At the r2SCAN level, Au₇Ni₂In₂ (#12) shows a heat of formation of 0.07 eV atom⁻¹.

According to HSE06, Ba₆SnO₈ (#225) (+1.5% equibiaxial strain in (001)) has a theoretical bandgap of 2.82 eV.

At the PBEsol level, Pd₃Si₄ (#166) shows an average DOS within approximately ±0.2 eV of the Fermi level of 0.327 states/eV per atom.

Experimentally, unstrained Co0.25Pt0.75 (Pm-3m) has a saturation moment per atom of 0.61 μB. According to AM05, L12 CoPt₃ (+2% equibiaxial strain in (110)) has a total magnetic moment per atom of 0.73 Bohr magnetons per atom.

At the PET-MAD-S 1.6 (machine-learned potential) level, Sc2TlSe (R3m) shows a heat of formation of -1.08 eV atom⁻¹.

At the PBEsol+D3(BJ) level, O (C2/m) (at 3 GPa) shows an average volume per atom of 9.9 Å³/atom.

At the PBEsol level, Co₂NiAl₅ (#166) shows an average DOS within approximately ±0.2 eV of the Fermi level of 0.831 states/eV per atom, a near-EF spin polarization of -49.48 % and a maximum site-projected spin moment of 1.269 μ_B.

At the MACE-MPA-0 (machine-learned potential) level, ordered ZnS₀.₅Se₀.₅ (#8) (+0.5% uniaxial deformation along [100]) shows an E(ε) − E(0) of 0.142 meV per atom and a stress along the uniaxial loading direction (positive for tension) of 0.412 GPa.

Experimentally, SiC (cubic, F-43m) at ambient pressure has a smallest direct gap of 6.0 eV (300 K). According to r2SCAN, 21R-SiC (#160) (at a pressure of 6 GPa) has a theoretical minimum direct band gap of 3.390 eV.

According to PBEsol, Ge₆Se₅Te (#12) (+1% uniaxial deformation along [010]) has an E(ε) − E(0) of 0.548 meV per atom and a stress along the uniaxial loading direction (positive for tension) of 0.873 GPa.

At the WC level, C15 TaCo₂ shows an average DOS within approximately ±0.2 eV of the Fermi level of 1.457 states/eV per atom, a near-EF spin polarization of -20.68 % and a maximum site-projected spin moment of 0.346 μ_B.

According to LDA, AlSbSe (#11) has a hole conductivity effective mass (directional harmonic mean) of 0.574 m₀.

At the PBEsol level, Sc2Pd3ZnSi4 (P-4m2) shows an average volume per atom of 15.7 Å³/atom.

According to HSE06, Pb2HgSnTeSe3 (Pm) (at 1.5 GPa) has an average DOS within approximately ±0.2 eV of the Fermi level of 0.054 states/eV per atom.

According to PBEsol, Zr₄P₃O (#65) ([001]–[010] shear strain: +2.4%) has an average DOS within approximately ±0.2 eV of the Fermi level of 0.515 states/eV per atom, an E(ε) − E(0) of 1.428 meV per atom and a shear stress component of 1.190 GPa.

Measurements on unstrained NpNi2 (Fd-3m) find a volume of 14.90 Å³/atom (diffraction). According to PBEsol, NpNi₂ (#166) (+1% uniaxial deformation along [0001]) has an average volume per atom of 13.9 Å³/atom.

At the LDA+SOC level, ScTa₂Ga₄ (#139) (+1.5% equibiaxial strain in (001)) shows an average volume per atom of 16.7 Å³/atom.

At the WC level, Ca2WO4 (I4/mmm) shows an average DOS within approximately ±0.2 eV of the Fermi level of 0.353 states/eV per atom.

At the PBEsol level, 4H-GeC (-3% uniaxial deformation along [0001]) shows a hole conductivity effective mass (directional harmonic mean) of 0.391 m₀, an E(ε) − E(0) of 15.82 meV per atom and a stress along the uniaxial loading direction (positive for tension) of -14.16 GPa.

At the PET-MAD-S 1.6 (machine-learned potential) level, Ti₅TeS₃ (#8) shows an average volume per atom of 17.4 Å³/atom.

At the BEEF-vdW level, YCdAl (#194) shows a heat of formation of -0.35 eV atom⁻¹.

According to r2SCAN+D3(BJ), ordered GaTe₀.₂₅S₀.₇₅ (#6) ([100]–[010] shear strain: +2.25%) has a hole conductivity effective mass (directional harmonic mean) of 0.434 m₀, an E(ε) − E(0) of 1.436 meV per atom and a shear stress component of 0.855 GPa.

According to r2SCAN+rVV10, RbRhS₂ (#160) has a theoretical minimum direct band gap of 1.461 eV.

At the PET-OMAD-S (machine-learned potential) level, Au₅Zn₄Al (#123) shows an average volume per atom of 15.4 Å³/atom.

According to HSE06, Ti₄TaCrSi₄ (#156) (remark: doubtful) has a heat of formation of 0.06 eV atom⁻¹.

According to PBEsol, Pb₃SrTa₂S₉ (#164) has an average volume per atom of 26.6 Å³/atom.

According to optB88-vdW, Ruddlesden–Popper K₂SrTa₂O₇ has a heat of formation of -3.16 eV atom⁻¹.

At the PBEsol level, CoPt₂Zn (#99) shows a total magnetic moment per atom of 0.46 Bohr magnetons per atom.

Measurements on unstrained CdSe (P63mc) find a band gap of 1.7 eV (300 K). According to PBE0-1/3, wurtzite CdSe (#186) ([11-20]–[0001] shear strain: +2.25%) has a theoretical bandgap of 2.69 eV.

According to rev-vdW-DF2, Ti₃TaSe₈ (#164) (using the Hf₃TaSe₈ cell parameters) has a theoretical bandgap of 0.00 eV.

At the PBEsol0 level, C5H3I2N (Fmm2) (at 3 GPa) shows a theoretical minimum direct band gap of 4.880 eV.

At the r2SCAN+D3(BJ) level, AlBiS (#12) shows a theoretical bandgap of 0.89 eV.